Within BLYP, zirconium rhenium aluminum silicide (Zr₃ReAl₃Si₂) (P6̄2m) is found to have a calculated bandgap energy of 0.00 eV.

tin oxide (SnO) (Pmn2₁) (-0.5% (100) biaxial strain) was studied in RS-DDH, where its calculated bandgap energy equals 2.11 eV. In the lab, unstrained SnO (P4/nmm) shows a band gap of 0.7 eV.

Within rVV10, C₁₀H₁₄O₄Pt (P1̄) (pressurized to 4 GPa) (remark: doubtful: the cell isn't fully relaxed) is found to have a calculated bandgap energy of 2.09 eV.

Within HSE06 hybrid DFT, ordered Zn₀.₂₅Hg₀.₇₅Te (Amm2) (same cell size and shape as CdHg₃Te₄) is found to have a calculated bandgap energy of 0.16 eV.

Within B3PW91, magnesium cadmium zinc oxide (MgCdZn₂O₄) (Pmm2) is found to have a calculated bandgap energy of 2.60 eV.

Within GW (G0W0@HSE06), Br (Cmce) is found to have a calculated bandgap energy of 3.62 eV.

C40 CrSi₂ (P6₂22) (under uniaxial strain of +2% in the [112̄0] direction) was studied in mBJ, where its calculated bandgap energy equals 0.53 eV. Measurements on unstrained CrSi2 (C40, P6222) find a band gap of 0.35 eV (single crystal).

C₂I₄O₂Pt₂ (C2/c) (-1.6% (010) biaxial strain) was studied in HSE06+D3(BJ), where its calculated bandgap energy equals 2.58 eV.

intermetallic MnRu₂Ga (R3̄m) (-1.5% (101̄0) biaxial strain) was studied in HSE06 hybrid DFT, where its calculated bandgap energy equals 0.00 eV.

copper gallium aluminum selenide (Cu₂GaAlSe₄) (C2) was studied in Hartree-Fock, where its calculated bandgap energy equals 8.80 eV. As measured, CuAl0.5Ga0.5Se2 (alloy) has a band gap of 2.21 eV (single crystal, 10 K, from A exciton series, wavelength-modulated reflectivity).

lanthanum niobium phosphide (LaNbP₂) (R3̄m) was studied in HSE06 hybrid DFT, where its calculated bandgap energy equals 0.00 eV.

Within HSE06+D3(BJ), Ta2SiSeTe (P3m1) is found to have a calculated bandgap energy of 0.00 eV.